* InGa$_{3}$PSb$_{2}$As (Pmm2): HSE theoretical E$_{gap}$ 0.47 eV
* Ga2AsSb (Cm), +1.5% uniaxial strain along [100]: HSE theoretical E$_{gap}$ 0.67 eV [observed: unstrained GaAs0.5Sb0.5 (alloy, F-43m): band gap = 0.81 eV]
* Y6BiO12 (R-3), -2.4% uniaxial strain along [0001]: HISS theoretical E$_{gap}$ 0.00 eV
* Y$_{2}$Se$_{3}$ (yttrium(III) selenide) (R$\bar{3}$c), at the lattice parameters of La$_{2}$Se$_{3}$: GGA-PBEsol theoretical E$_{gap}$ 1.86 eV
* CsAuHgTe$_{2}$ (Cmme): GW (G0W0 from PBE) theoretical E$_{gap}$ 1.50 eV
* Ti$_{4}$TaRu$_{3}$Al$_{2}$ (P4mm): HSE theoretical E$_{gap}$ 0.00 eV
* Cu3AsS4 (P-43m), at 0.5 GPa: PBEsol+D3(BJ) theoretical E$_{gap}$ 0.00 eV [observed: Cu3AsS4 (Pmn21) at ambient pressure: band gap = 1.24 eV]
* AlB2-type HfB2 (P6/mmm): TM theoretical E$_{gap}$ 0.00 eV [observed: band gap = 0 eV (a metal, no gap)]
* CuIn2PSe2 (I-4m2): sX-LDA theoretical E$_{gap}$ 0.91 eV
* Mg$_{2}$Cu$_{3}$As (R$\bar{3}$m): PBEsol+SOC theoretical E$_{gap}$ 0.00 eV
* In$_{2}$BP$_{3}$ (I$\bar{4}$m2), biaxially strained by -1.2% in the (001) plane: HSE theoretical E$_{gap}$ 0.92 eV
* YRhCoP$_{2}$ (I$\bar{4}$m2): r²SCAN (remark: not the ground state) theoretical E$_{gap}$ 0.00 eV
* V$_{2}$O$_{5}$ (vanadium pentoxide) (P$\bar{1}$): GW (G0W0 from HSE06) theoretical E$_{gap}$ 4.08 eV [observed: V2O5 (Pmmn): band gap = 2.24 eV (single crystal, semiconducting state)]
* ScTi$_{2}$PdN (I4/mcm): rev-vdW-DF2 theoretical E$_{gap}$ 0.00 eV
* O1-NiO2 (P-3m1), +0.8% uniaxial strain along [1-100]: M06-SX theoretical E$_{gap}$ 3.07 eV
* Cd$_{3}$Hg$_{2}$Te$_{5}$ (I$\bar{4}$m2): PBEsol0+SOC theoretical E$_{gap}$ 1.05 eV